Computed values

Within DFT-PBE, RbCuAlN2 [P-4m2] (+1% biaxial strain in the (001) plane) is found to have a volume of 17.5 Å³ per atom.
Within HSE06@PBE, hexagonal BN is found to have a calculated band gap of 4.84 eV. Measurements on BN (P63/mmc) find a band gap of 6.4 eV (hexagonal, approximate).
Within DFT-PBEsol, MgZnO2 [P3m1] (P3m1-ordered, unlike-pair fraction 33%) is found to have a formation energy of -2.10 eV per atom.
Ru [Fm-3m] was studied in DFT-PBE, where its volume equals 14.0 Å³ per atom. When Ru (P63/mmc) is measured, the volume is 13.57 Å³/atom (diffraction).
A two-dimensional (2D) nanosheet of NbSnSe4 (lattice parameters set to NbSnS4 values) was studied in DFT (r2SCAN), where its density of states within about 0.2 eV of the Fermi level equals 0.385 states/eV per atom.
α-CsPbBr3 was studied in DFT (r2SCAN), where its bulk modulus equals 21 GPa. Experimentally, CsPbBr3 (Pnma) has a bulk modulus of 15.5 GPa.
CoAgCu2 [R-3m] was studied in DFT-PBEsol, where its net magnetic moment equals 0.39 μB per atom.
Within DFT-PBEsol, CoAu6Si [P4/mmm] (lattice parameters set to CoPd6Si values) is found to have a net magnetic moment of 0.00 μB per atom.
alpha-quartz SiO2 (ε_[0001] = +0.75%, uniaxial) was studied in DFT-PBEsol, where its volume equals 13.0 Å³ per atom. In the lab, unstrained SiO2 (P3221) shows a volume of 12.55 Å³/atom (diffraction).
Ni3RhAl4 [Im-3m] was studied in PET-OMat-S (machine-learned potential), where its formation energy equals -0.73 eV per atom.
β-NiAl (ε_[111] = +1%, uniaxial) was studied in PET-OMAD-S (machine-learned potential), where its volume equals 11.8 Å³ per atom. In the lab, unstrained NiAl (Pm-3m) shows a volume of 11.96 Å³/atom (diffraction).
PtMn [R-3m] was studied in DFT-PBEsol (remark: not the ground state), where its net magnetic moment equals 1.98 μB per atom.
A two-dimensional (2D) nanosheet of C (under an in-plane biaxial strain of -1.2%) was studied in SCC-DFTB+LJ (tight binding), where its energy relative to the unstrained cell equals 13.60 meV/atom and its mean in-plane stress, positive in tension equals -7.026 N/m.
Within DFT-PBEsol, WHf2SiO8 [P3m1] (at a pressure of 8 GPa) is found to have a density of states within about 0.4 eV of the Fermi level of 0.350 states/eV per atom.
wurtzite AlP [P63mc] (+2% uniaxial strain along [1-100]) was studied in PBEsol+D3(BJ), where its lowest optical phonon at the zone centre (negative if imaginary) equals 94.27 cm⁻¹, its mean electronic relative permittivity equals 8.410 and its long-wavelength refractive index (mean over directions) equals 2.900. In experiments on unstrained AlP (F-43m), the electronic permittivity is 7.54. In experiments on unstrained AlP (zincblende, F-43m), the refractive index is 3 (298 K).
Within DFT-PBEsol, TiV2NbS8 [Cmm2] is found to have a density of 3.808 g/cm³, a mean distance to the nearest neighbour of 2.304 Å, a lattice constant a of 8.178 Å, a lattice constant b of 8.220 Å, a lattice constant c of 6.476 Å and a mean distance from the S site to its 3 nearest neighbours of 2.362 Å.